- ordered Mg0.2Zn0.8O (I-4m2, no. 119), (100)-plane biaxial strain: -4.5%: DFT-PBE lattice parameter c 21.95 Å, mass density 5.167 g/cc, mean nearest-neighbour distance 1.971 Å, minimum first-shell distance around Zn 1.978 Å, maximum first-shell bond length around zinc 1.985 Å, strain perpendicular to the (100) plane 4.404 %
- layered Li2MnO3, -1.6% [010] uniaxial strain: PBE+U magnetic moment per atom 0.0 μB per atom
- Cl5 Cs2 I1 Sn1 (I4mm, no. 107), (100)-plane biaxial strain: +1.5%: DFT-PBE mean atomic volume 38 Å^3/atom
- tetragonal tungsten trioxide (P4/ncc, no. 130): DFT-PBEsol mean atomic volume 14 Å^3/atom [expt.: volume 13.74 Å³/atom (diffraction)]